Calculated properties

Compound & Symmetry & Case & experiment & Theory & Remark & Result \\
\hline
Bi6MoO12 & R-3 & - & - & G0W0 with the Bethe-Salpeter equation (from r2SCAN) & estimated for the indirect exciton, with the direct one at 2.76 eV & calculated E_g^opt (G0W0+BSE) 2.45 eV \\
Ba8Bi5S & I-4 & - & - & r2SCAN+rVV10 & - & bulk modulus K 27 GPa \\
Ba2MnO3 & C2/c & - & - & r2SCAN & - & elongation of the equilibrium crystal habit 1.16; flatness of the crystal's equilibrium form 1.02; percentage area of the main crystallographic form in the equilibrium habit 21 %; average surface energy of the equilibrium crystal shape 0.72 J m-2; E_form (5 nm NP) -2.455 eV/atom; sphericity of the equilibrium crystal shape 0.92 \\
Y2AuTe & Cmcm & - & - & r2SCAN & - & formation energy -1.25 eV/atom \\
bismuth disulfide & C2/m & - & - & r2SCAN+D4 & - & interlayer sliding barrier 3.80 meV Å⁻²; interlayer sliding barrier (at the harder gap if there are two) 3.80 meV Å⁻² \\
Hg2CdZnS4 & I-4 & (110) slab & - & r2SCAN+rVV10 & - & semilocal ionization energy 6.03 eV; semilocal EA 5.19 eV \\
C5H7ON3S·3H2O & P-1 & Al on C's site & - & r2SCAN+rVV10, against HSE06's band edges & - & depth of the donor charge transition level from the CBM 3.65 eV; acceptor transition level relative to the valence band maximum 2.05 eV; trap depth of the deepest defect level, relative to the nearest band edge 2.05 eV; photon energy ħω_max at the maximum of the defect emission band 1.46 eV; classical capture barrier 0.76 eV \\
Sc5SbTe5 & C2/m & interstitial C & - & r2SCAN+rVV10 & - & E_bind (single C interstitial) -2.13 eV; relaxation volume of one C interstitial 22.8 Å^3; net spin moment change of the simulation cell after inserting one carbon atom 0.00 Bohr magnetons \\
arsenopyrite-type rhodium diantimonide & - & - & volume 21.58 Å³/atom (diffraction) & r2SCAN+rVV10 & - & volume per atom 21.9 Å^3/atom \\
BiNiO4 & I41md & - & - & r2SCAN+U+rVV10 & - & bulk modulus K 153 GPa \\
Mn3Fe3Ga2 & P-4m2 & - & - & r2SCAN & - & elastic shear modulus 42 GPa; E 112 GPa \\
strontium cobalt vanadate & I41cd & - & - & r2SCAN+U & - & volume per atom 12.2 Å^3/atom \\
Mg5In2 & Ibam & (110) slab & - & r2SCAN & on (110), nearest to Mg & ΔE‡_diss from H2(g) (r²SCAN) 0.77 eV; E_TS for H2 dissociation in r2SCAN 0.77 eV \\
rutile lead dioxide & - & ISPIN = 1 & PbO2 (P42/mnm): volume 13.87 Å³/atom (diffraction) & r2SCAN & - & volume per atom 14.1 Å^3/atom \\
Hg2TeBr3 & P21/c & - & band gap 2.03 eV (optical absorption edge) & HSE06 & - & calculated E_g 2.71 eV \\
yttrium indium oxide & P63cm & Sn-for-In substitution (Sn_In) & - & the study of a defect (r2SCAN, against HSE06's band edges) & - & defect formation energy (DFE) with E_F at the center of the band gap, under defect-favoring growth conditions -0.79 eV \\
cubic sodium tungstate & - & - & - & r2SCAN & - & calculated E_g 5.71 eV \\
Sc6Cu2In & Immm & - & - & r2SCAN & - & volume per atom 21.2 Å^3/atom \\
Ca2NiTeO6 & P21/c & - & - & HSE06 & - & calculated minimum vertical gap between the valence and conduction bands 4.15 eV; calculated E_g^SOC 4.14 eV \\
Al(SO4)F & P-1 & - & - & HSE06 & - & calculated E_g 8.73 eV \\
fresnoite (Ba2TiSi2O8) & - & - & volume 14.57 Å³/atom (diffraction) & HSE06 & - & volume per atom 14.7 Å^3/atom \\
Cu2GeO3 & Cc & Rh-for-Ge substitution (Rh_Ge) & - & the study of a defect (r2SCAN, against HSE06's band edges) & - & defect formation energy (DFE) with E_F at the center of the band gap, under defect-favoring growth conditions 0.13 eV \\
TcMn2C & Pnma & - & - & r2SCAN & - & formation energy 0.01 eV/atom \\
NaTaO2 & P63/mmc & ion: Li, by: interstitial, directions: 1 & - & r2SCAN (on a learned potential's structures, which DFT didn't relax again where its forces were small, with any size correction from that potential's own relaxations) & - & lithium interstitial migration energy along the most favorable pathway 0.72 eV \\
Cu2ZnSiTeSe3 & Cm & (221) surface & - & HSE06, as a correction to r2SCAN+rVV10 & a learned potential puts a cut that couldn't be used 0.08 J/m² lower & HSE06 ionization potential 5.51 eV; HSE06 electron affinity 4.13 eV \\
face-centered cubic cobalt & - & (111) slab, sites: 2 & - & the study of adsorption in the RPA (on RPBE's orbitals and structures) & - & ΔE_RPA(top − best non-top site) for CO -0.25 eV \\
NaCuO & I4/mmm & - & - & the study of doping limits (r2SCAN, against HSE06's band edges) & - & p-type Fermi-level pinning energy above the valence-band maximum -0.32 eV; n-type Fermi-level pinning position below the conduction band edge -0.05 eV \\
rubidium trimolybdate & C2/c & - & - & HSE06 & - & calculated E_g 4.91 eV \\
Sn3SbTe6 & P21/m & - & - & r2SCAN+rVV10 & - & volume per atom 33.0 Å^3/atom \\
SrLa3MgAlO8 & Amm2 & - & - & HSE06 & - & volume per atom 13.1 Å^3/atom \\
Zn2TeSe & R3m & interstitial F (F_i) & - & r2SCAN+rVV10 & may include the filling of a band & E_bind (single F interstitial) 2.07 eV \\
Li3Pb & Fm-3m & (111) surface & - & r2SCAN & on (111), O next to Li, H to Li and Pb & r2SCAN E_act for H2O_ads dissociation 0.41 eV; E_TS for H2O dissociation in r2SCAN -0.42 eV; r2SCAN energy of H2O fragments coadsorbed on neighboring sites -1.63 eV \\